PBE0@PBE gives HfZrO4 (space group P21) (-1.2% biaxial strain in the (001) plane) a calculated bandgap energy of 6.44 eV. PET-OMAD-S (machine-learned potential) predicts that Pd3Cd3Bi2 (space group Pm) has a formation enthalpy of -0.22 eV/atom. vdW-DF-cx predicts that moschelite (HgI) (space group I4/mmm) (at 3 gigapascals) has an electron effective mass of 0.15 m₀. EAM (force field) predicts that FePtPdNi (space group P2/m) (ε = +4.5% along [100], all other strain components zero) has a strain energy E_s of 21.77 meV atom⁻¹ and a uniaxial tensile stress (negative in compression) of 11.52 GPa. PET-OMAD-S (machine-learned potential) gives PbWSe4 (space group I41/a) a bulk modulus K of 37 GPa. PBEsol gives TaNbC2 (space group Imm2) an electronic density of states near the Fermi level (within about 0.2 eV) of 0.839 states/eV per atom and a mean magnitude of the group velocity on the Fermi surface of 3.140 10⁵ m/s. PBEsol predicts that Pb2SSe (space group R-3m) (+3% biaxial strain in the (11-20) plane) has a minimum optical phonon frequency ω_min at the Γ point (imaginary modes negative) of -31.35 cm^-1. LAK predicts that MgWO4 (space group Cmcm) (remark: doubtful: it includes the strain energy of another functional's geometry) has a formation enthalpy of -2.69 eV/atom. When MgWO4 (P2/c) is measured, the formation enthalpy is -345.2 kcal/mol (298 K). SCAN gives calcite-type VBO3 (space group R-3c) (biaxially strained by +1% in the (0001) plane) a largest local magnetic moment (spin contribution) of 1.903 μB. PBEsol gives TaNbO5 (space group P2/m) a formation enthalpy of -2.80 eV/atom. PBEsol predicts that RuCo2Ni2Si10 (space group R3m) (at 3 gigapascals) has an electronic density of states near the Fermi level (within about 0.4 eV) of 0.278 states/eV per atom. PBE+D3(BJ) predicts that Mg2NbTe2 (space group P63/mmc) (at the lattice parameters of Mg2SbTe2) has a mean distance to the closest neighbouring atom of 2.742 Å and a mean Nb-site bond distance (CN = 6) of 2.926 Å. PBEsol gives Ga2InAsSb2 (space group I-4m2) a cell volume per atom of 22.9 Å^3/atom. PBEsol predicts that GaAlN2 (space group R-3m) has a calculated E_g (direct) of 2.790 eV. PBEsol gives cubic KTaO3 (uniaxial strain ∥ [111]: -4.5%) a calculated E_g (direct) of 2.422 eV. When unstrained KTaO3 (Pm-3m) is measured, the smallest direct gap is 4.35 eV (single crystal, spectroscopic ellipsometry). r2SCAN gives InGaAs2 (space group P3m1) (biaxially strained by +0.75% in the (11-20) plane) (remark: without LO-TO splitting) a top zone-centre optical mode of 242 cm^-1. PET-MAD-S 1.6 (machine-learned potential) predicts that delafossite CuInO2 (biaxially strained by -0.8% in the (10-10) plane) has a strain energy E_s of 1.482 meV atom⁻¹ and an average in-plane normal stress (+ tensile, − compressive) of -2.187 GPa. PBEsol gives sphalerite-type CdSe an arithmetic mean of the Voigt and Reuss shear moduli of 15.36 GPa, a Young's modulus (Voigt–Reuss–Hill average) of 41.92 GPa, a single-crystal elastic constant C11 of 63.35 GPa, a single-crystal elastic constant C12 of 46.00 GPa and a single-crystal elastic constant C44 of 22.50 GPa. Experimentally, CdSe (F-43m) has a Young's modulus of 53 GPa (film, on GaSb (211)B substrate, nanoindentation). Experimentally, CdSe (P63mc) has a shear modulus of 15.3 GPa. r2SCAN predicts that SiSn (space group Fm-3m) has a formation enthalpy of 0.43 eV/atom. PBEsol gives WHfO4 (space group P21/c) a formation enthalpy of -2.60 eV/atom. PBEsol predicts that LuSi2NbO8 (space group I-4m2) has a unit-cell edge length a of 6.592 Å, a c-axis lattice parameter of 5.926 Å, a crystal density of 5.829 g/cm^3 and a mean distance to the closest neighbouring atom of 1.714 Å. PBEsol gives LiBaGaP2 (space group I-4m2) a calculated bandgap energy of 0.35 eV. GW (G0W0@PBE) gives GaAs (biaxially strained by -1% in the (001) plane) a calculated bandgap energy of 0.93 eV. Experiment gives unstrained GaAs (F-43m) a band gap of 1.43 eV (bulk). LAK gives Ca2LaCP (space group P4mm) (+1.5% biaxial strain parallel to (001), zero out-of-plane strain) a calculated bandgap energy of 0.17 eV.